| Compound | Symmetry | System | Method | Remark | Maximum spin magnetic moment on a single atom [Bohr magnetons] | expt. |
|---|---|---|---|---|---|---|
| NaTi2Cl6 | P-31m | neutral O interstitial, 27-atom cell | PBEsol | doubtful: two programs disagree under PBEsol | 1.125 | - |
| YZnPS | - | neutral P on the S site (P_S) in a sheet, 32-atom cell | HISS | doubtful: differences from other cells or methods may come from unequal k-meshes, smearings or other settings | 0.554 | - |
| (010)-oriented ZnVO3 surface | Cmcm, orthorhombic | 20.3 Å film | BEEF-vdW | - | 1.003 | - |
| (010)-oriented Y2CoMnO6 surface | P2_1/c, monoclinic | 11.1 Å film | HSE06 | - | 2.842 | - |
| B8 BaO | - | substitutional Lu impurity at the Ba site (Lu_Ba), 1 in 18 | HSE06 | - | 0.025 | - |
| SrTa2V2O11 | Cm, monoclinic | substitutional Re impurity at the Ta site (Re_Ta) (site 2 of 2), 1 in 4 | r2SCAN | doubtful | 0.887 | - |
| Zr2FeAl3 | R-3m, rhombohedral | neutral Zr on the Fe site (Zr_Fe), 24-atom cell | r2SCAN | - | 2.450 | - |
| B-V2O5 | C2/c, monoclinic | substitutional Ru impurity at the vanadium site (Ru_V), 1 in 8 | PBEsol | doubtful: two programs disagree under PBEsol | 1.213 | - |
| Ba2RuO2Se2 | C2/m, monoclinic | - | PBEsol | - | 1.120 | - |
| LiMnO2 | Fddd, orthorhombic | - | r²SCAN+rVV10 | - | 3.365 | LiMnO2 (Pmmn): ordered moment = 3.69 μB (for Mn, at 11 K, by neutron diffraction, on a powder) |
| cubic perovskite SrSiO3 | - | substitutional Ir impurity at the Si site (Ir_Si), 1 in 8 | LDA | doubtful: differences from other cells or methods may come from unequal k-meshes, smearings or other settings | 0.493 | - |
| Y2Sc2GaN5 | R3m, rhombohedral | neutral vacant Y site (Va_Y) (site 2 of 2), 30-atom cell | PBEsol | - | 0.173 | - |
| ferroelectric LiNbO3 | R3c | Te substituting for Nb, 25% Te | SCAN | - | 0.200 | - |
| NpIn3 | Pm-3m, cubic | - | r2SCAN | - | 3.944 | ordered moment = 1.5 μB (for Np, 4 K, Mössbauer spectroscopy) |
| InMn2GaO6 | R3 | - | r2SCAN | - | 4.123 | - |
| NiC2N2S2 | C2/m, monoclinic | - | LDA | - | 1.247 | ordered moment = 1.75 μB (for Ni, at 1.5 K, by neutron diffraction, on a powder) |